With DFT-PBE, we obtain for the (010) surface of GeSiN2O [Cc] (11.3 Å film) a theoretical smallest direct gap of 2.552 eV.
With HSE06@PBE, we obtain for a (110) film of CdO (about 14 Å thick, with Mg for the outermost Cd) a theoretical smallest direct gap of 1.478 eV.
With PBE0@PBE, we obtain for a (1 1 0) slab of zircon (ZrSiO4) (9.4 Å thick film) a theoretical smallest direct gap of 7.058 eV.
With PBEsol+D3(BJ)+SOC, we obtain for the (110) surface of zinc-blende GaAs [F-43m] (16.3 Å film) a theoretical smallest direct gap of 0.675 eV. As measured, bulk GaAs (sphalerite, F-43m) has a band gap of 1.43 eV (at Γ).
Calculations on SnGe4STe4 [R3m] with DFT-HSE06 yield a theoretical smallest direct gap of 0.672 eV.
With HSE06+D4, we obtain for ordered GaAs0.5Sb0.5(11-20) surface [P3m1] (4.2 Å thick film) a theoretical smallest direct gap of 2.164 eV. In the lab, bulk GaAs0.5Sb0.5 (alloy, F-43m) shows a band gap of 0.81 eV.
Calculations on the (11-20) surface of CsLuS2 [R-3m] (8.1 Å film) with HSE06@PBE yield a theoretical smallest direct gap of 3.437 eV.
With DFT (LDA), we obtain for BiSeCl(0 1 0) surface [Pnma] (4.2 Å thick film) a theoretical smallest direct gap of 2.278 eV.
Calculations on NbYO4(0 0 1) surface [P2/c] (10.5 Å thick film) with HSE06@PBE yield a theoretical smallest direct gap of 5.709 eV. Experiment gives bulk NbYO4 (C2/c) an optical gap of 4.4 eV (luminescence excitation spectrum).
Calculations on the (010) surface of GeSiO4 [P21/c] (8.6 Å film) with HSE06@PBE yield a theoretical smallest direct gap of 4.844 eV.
With GLLB-SC, we obtain for AlGa2P3(11-20) surface [P3m1] (5.8 Å thick film) a theoretical smallest direct gap of 1.468 eV.
Calculations on wurtzite AlAs [P63mc] with GLLB-SC yield a theoretical smallest direct gap of 3.036 eV. When AlAs (zincblende, F-43m) is measured, the smallest direct gap is 2.95 eV (300 K).
With HSE06@PBE, we obtain for a 2D sheet of Bi2Te2S [R3m] (2-layer slab) a theoretical smallest direct gap of 0.962 eV. Measurements on bulk Bi2Te2S (R-3m) find a band gap of 0.22 eV (polycrystal, from the Seebeck coefficient against temperature).
With optB86b-vdW, we obtain for ordered Cd0.5Hg0.5Te(11-20) surface [P3m1] (4.6 Å thick film) a theoretical smallest direct gap of 1.836 eV.
With DFT-r2SCAN, we obtain for a 2D sheet of BiSbTe3 [R3m] (2-layer slab) a theoretical smallest direct gap of 0.617 eV.
Calculations on TaNaN2 [R-3m] with DFT-r2SCAN yield a theoretical smallest direct gap of 2.190 eV.
Calculations on a sheet of beta-PbO [Pbcm] (3 layers) with HSEsol yield a theoretical smallest direct gap of 3.280 eV. Experiment gives bulk PbO (P4/nmm) a smallest direct gap of 2.84 eV (300 K, optical absorption).
With DFT-PBEsol, we obtain for GeSi5(1 0 0) surface [Imm2] (3.9-Å-thick slab passivated with hydrogen) a theoretical smallest direct gap of 2.107 eV.
With DFT-r2SCAN, we obtain for a thin film exposing the (110) face of BP (~8 Å thick) a theoretical smallest direct gap of 1.391 eV.
Calculations on the (11-20) surface of Zn2SeTe [P3m1] (8.3 Å film) with HSEsol yield a theoretical smallest direct gap of 2.832 eV. Experiment gives bulk ZnSe0.5Te0.5 (alloy, F-43m) a band gap of 2.12 eV.
Calculations on a sheet of BiSbSe2Te [R3m] (1 layer) with PBE0@PBE yield a theoretical smallest direct gap of 2.374 eV. Measurements on bulk BiSbSe2Te (tetradymite solid solution, R-3m) find a band gap of 0.3 eV (77 K, scanning tunneling spectroscopy).
Calculations on rock-salt SrSe(1 1 0) surface [Fm-3m] (13.2 Å thick film) with PBE0@PBE yield a theoretical smallest direct gap of 3.466 eV. Experimentally, bulk SrSe (NaCl structure, Fm-3m) has a smallest direct gap of 4.47 eV (2 K, at X).
With HSE06@PBE, we obtain for MoWSe2Te2 [Cm] a theoretical smallest direct gap of 1.417 eV.
Calculations on 9R-ZnS(11-20) surface [R3m] (7.5 Å thick film) with DFT-HSE06 yield a theoretical smallest direct gap of 4.022 eV. In the lab, bulk ZnS (β, F-43m) shows a band gap of 3.6 eV (0 K).